Simulation summary

MnPtCoAl [F-43m, #216]
functional: PBEsol
C12: 173.1 GPa
C44: 125.4 GPa
largest local magnetic moment (spin contribution): 3.386 Bohr magnetons
VRH Poisson's ratio: 0.319
longitudinal sound speed in the polycrystalline material: 5.402 km s⁻¹
isotropic aggregate V_S: 2.784 km s⁻¹

Sr4Al2C [I41/amd, #141]
functional: SevenNet-l3i5 (machine-learned potential)
C44: 23.73 GPa
VRH Poisson's ratio: 0.240
longitudinal sound speed in the polycrystalline material: 4.381 km s⁻¹
isotropic aggregate V_S: 2.562 km s⁻¹
elastic Debye temperature θ_D: 270.1 K

Rb2NaBi [P63/mmc, #194], in the K2NaBi lattice
functional: HSE06
calculated band gap E_g: 0.5 eV

TiSn2S6 [P-31m, #162]
functional: HSEsol
calculated band gap E_g: 0.9 eV

Sc4RhCo2Hg [R-3m], -2.4% biaxial strain in the (0001) plane
functional: PBEsol
strain along the (0001) plane normal: 2.850 %

MnFe4Co2Pd [I4/mmm]
functional: PBEsol
atomic volume: 12 A^3/atom

fcc Ir [Fm-3m, #225], [110], [001] shear strain component = +4.5%
functional: optB88-vdW
electronic density of states near the Fermi level (within about 0.2 eV): 0.997 states/eV per atom
avg. Fermi velocity v_F: 7.410 10⁵ m/s
strain energy per atom: 23.31 meV per atom
shear stress τ: 10.90 GPa

CdGeTeO6 [P312, #149]
functional: PBEsol
remark: doubtful
hole conductivity effective mass (directional harmonic mean): 1.216 m0

InSbCl6 [C2/m, #12]
functional: r2SCAN+D3(BJ)
remark: doubtful
electron effective mass m*: 0.49 m0

MgHg3S2Se2 [R3m, #160]
functional: MACE-MPA-0 (machine-learned potential)
lowest ω_opt(Γ) (< 0 if imaginary): 21.16 1/cm

Sn2Zn2SeTe3 [I4/mmm, #139]
functional: PET-OMAD-S (machine-learned potential)
C44: 16.90 GPa
VRH Poisson's ratio: 0.308
longitudinal sound speed in the polycrystalline material: 3.583 km s⁻¹
isotropic aggregate V_S: 1.887 km s⁻¹
elastic Debye temperature θ_D: 212.8 K

Ag2SiSe3 [Cc, #9]
functional: PBEsol
lattice parameter a: 6.882 Å
b-axis length: 12.63 Å
cell parameter along the c axis: 6.839 Å
mass density: 5.578 g cm⁻³
⟨d_NN⟩: 2.376 Å
conventional unit cell angle β: 105.6 deg

RbAlS2 [Ama2, #40]
functional: PBEsol
remark: without LO-TO splitting
highest-frequency Γ mode without LO–TO splitting: 530 1/cm

Sc2TiPd [P4/mmm, #123]
functional: RPA@r2SCAN
formation energy: -0.4 eV/atom

C2N2O6S2 [C2/c, #15]
functional: TASK
remark: doubtful
hole conductivity effective mass (directional harmonic mean): 7.034 m0

SrCa2Te3 [C2/m, #12], ordered Immm structure
functional: MACE-MPA-0 (machine-learned potential)
atomic volume: 35 A^3/atom

YLu2TaO7 [Cmcm, #63]
functional: SevenNet-0 (machine-learned potential)
remark: without LO-TO splitting
highest-frequency Γ mode without LO–TO splitting: 836 1/cm

Mo2Ru5 [R-3m, #166]
functional: HSE06
formation energy: 0.2 eV/atom

2H delafossite AgAlO2, (11-20) in-plane biaxial strain of +2.4%, no out-of-plane cell relaxation
functional: TPSS
optical transition energy (median): 4.519 eV
strain energy per atom: 16.28 meV per atom
average in-plane stress (tensile positive): 9.462 GPa

HfNb2Cu [P4/mmm, #123], in the HfZr2Cu lattice
functional: PBEsol
C44: 57.23 GPa

SiTe2 [Pa-3, #205], uniaxial strain ε = +0.8% along [111]
functional: optB86b-vdW
electronic density of states near the Fermi level (within about 0.4 eV): 0.597 states/eV per atom

L10 NiPt [P4/mmm, #123], (100) plane strained biaxially by +1.2%
functional: PBEsol
electronic density of states near the Fermi level (within about 0.2 eV): 1.552 states/eV per atom
avg. Fermi velocity v_F: 3.096 10⁵ m/s
DOS spin polarization near E_F: -45.49 %
largest local magnetic moment (spin contribution): 0.687 Bohr magnetons
strain energy per atom: 4.746 meV per atom
average in-plane stress (tensile positive): 4.855 GPa
experiment: unstrained Ni0.5Pt0.5 (alloy, Fm-3m): ordered moment 0.28 μB (for Ni, magnetic diffuse neutron scattering)

Ca4TeSF4 [Cmmm, #65], uniaxial strain ε = -1.2% along [010]
functional: PBEsol
E_onset (α = 10 μm⁻¹): 3.131 eV
589 nm reflectivity: 16.90 %
refractive index at a wavelength of 589 nm: 2.396
extinction coefficient at 589 nm: 0.000
refractive index at a wavelength of 193 nm: 1.510
extinction coefficient at 193 nm: 1.542

CuGe4Se3Te2 [I4mm, #107]
functional: LDA
atomic volume: 22 A^3/atom